Computed values

1. tetragonal barium molybdate, substitutional Ni on the Mo site, 1 in 4: WC (remark: doubtful: it includes the strain energy of another functional's geometry) substitutional energy 10.09 eV
2. Nb3Rh [Pm-3n], Cd substituting for Rh, 25% Cd: DFT (PBEsol) DOS near EF (about ±0.4 eV) 0.979 states/eV per atom
3. CoV (110) surface [Pm-3m, cubic], 6.1 Å film: r2SCAN meta-GGA (remark: doubtful) DOS near EF (about ±0.2 eV) 0.928 states/eV per atom, spin polarization near the Fermi level -19.51 %, maximum site-projected spin moment 1.719 μ_B
4. cubic cesium cadmium chloride [Pm-3m, cubic], substitutional Pb on the Cd site, 1 in 8: HSE06 hybrid DFT calculated widest DOS gap near the Fermi level EF 3.657 eV, calculated E_gap (HOMO-LUMO) 3.657 eV; vs measured: undoped CsCdCl3 (P63/mmc): optical gap 4.75 eV (optical absorption)
5. AsC2GaMn4 (11-20) surface [P-6m2, hexagonal], 5.8 Å film: PET-OMat-S (machine-learned potential) surface energy per unit area 1.61 J m-2
6. Al3CuPd2 [P-3m1, trigonal]: DFT (PBEsol) DOS near EF (about ±0.4 eV) 0.236 states/eV per atom
7. CdF6K2Na (100) surface [I4/m, tetragonal], 9.0 Å film: r2SCAN+SOC electron work function 8.01 eV
8. RbKZnGe [Amm2], neutral Zn vacancy, 32-atom cell, from the pure elements: r2SCAN meta-GGA E_f 1.60 eV